First-principles data

Compound  Symmetry  System  Theory  Volume [Å³/atom]  experimental value
Se2Ta  No. 42  biaxial ε∥ = -1%, (010) plane  rVV10  23  unstrained Se2Ta (P63/mmc): volume 21.58 Å³/atom (diffraction)